Simulation summary

gallium monoxide (space group Immm, no. 71) by HISS => computed smallest direct gap 3.771 eV
HgRbSbSe3(0 0 1) surface (space group P21/c, no. 14), 12.6 Å thick by PBEsol => computed smallest direct gap 1.232 eV
TiNa2O3 (space group C2/c, no. 15) by HSE12s => computed smallest direct gap 5.885 eV
lutetium scandate (space group P63/mmc, no. 194) by vdW-DF-cx => computed smallest direct gap 3.038 eV
AgScSrSSe2 (space group Cmcm, no. 63) by HSE06 => computed smallest direct gap 2.265 eV
Al5PAsSb3(11-20) surface (space group R3m, no. 160), 8.4 Å thick by HSE06 => computed smallest direct gap 1.776 eV
orthorhombic perovskite cadmium metastannate(1 0 0) surface, 8.4 Å thick by HSE06 => computed smallest direct gap 2.458 eV; vs expt.: bulk CdSnO3 (Pnma): band gap = 3.0 eV (powder)
BiOsSe (space group P21/c, no. 14) by WC => computed smallest direct gap 0.781 eV
ordered LiTe0.5S1.5(0 0 1) surface (space group P21/c, no. 14), 3.8 Å thick by r2SCAN => computed smallest direct gap 2.220 eV; vs expt.: bulk LiTe0.5S1.5 (P21/c): optical gap = 1.95 eV (at an unstated temperature, from the optical absorption spectrum)
Au2ThK2Te4(0 1 0) surface (space group C2/m, no. 12), 9.1 Å thick by HSE06 => computed smallest direct gap 1.548 eV
Sb2SeTe2 (space group C2/m, no. 12), 2D form, 2-layer by LDA => computed smallest direct gap 0.221 eV; vs expt.: bulk Sb2SeTe2 (alloy, R-3m): band gap = 0.42 eV (98 K, FTIR)
SrTe2(1 0 0) surface (space group I4/mcm, no. 140), 6.9 Å thick by N12-SX => computed smallest direct gap 2.081 eV
YAlN2 (space group Pna21), (010) surface, 10.5 Å film by LDA => computed smallest direct gap 2.086 eV
cobalt(III) chloride (space group C2/m, no. 12) by GLLB-SC => computed smallest direct gap 2.334 eV
HgZn4SeTe4 (space group Cm), (010) surface, 4.3 Å film by HISS => computed smallest direct gap 3.215 eV
ordered Mg0.5Zn0.5O (space group Pmmn, no. 59) by HSE06 => computed smallest direct gap 4.708 eV; vs expt.: Mg0.5Zn0.5O (alloy, P63mc): band gap = 4.5 eV (film)